DFT results

PBEsol gives FeCu4S4 in I-42m, tetragonal (at 1.5 gigapascals) a volume per atom of 15.8 A^3/atom.
HSE12s gives RuIrAu2 in I-4m2, tetragonal (remark: without LO-TO splitting) a highest-frequency Γ mode without LO–TO splitting of 197 cm⁻¹.
HSE06 gives MgRhSi in P-62m a computed energy band gap of 0.00 eV.
MACE-MPA-0 (machine-learned potential) predicts that BaYB2O6 in R-3, rhombohedral has an E_f of -2.90 eV per atom.
EAM (force field) predicts that Co4Ni6CuAg in I4/mmm, tetragonal has a polycrystalline transverse sound velocity of 2.495 km/s and an elastic-constant Debye temperature TD of 366.7 K.
r²SCAN-L predicts that Ni3ZnC in Pm-3m has a volume per atom of 10.6 A^3/atom.
WC gives zinc-blende CdTe in F-43m (+2% biaxial strain in the (111) plane) a volume per atom of 34.7 A^3/atom. When unstrained CdTe (F-43m) is measured, the volume is 34.01 Å³/atom (diffraction).
r2SCAN gives RuCu8 in I4/mmm, tetragonal (at 12 gigapascals) (remark: without LO-TO splitting) a highest-frequency Γ mode without LO–TO splitting of 269 cm⁻¹.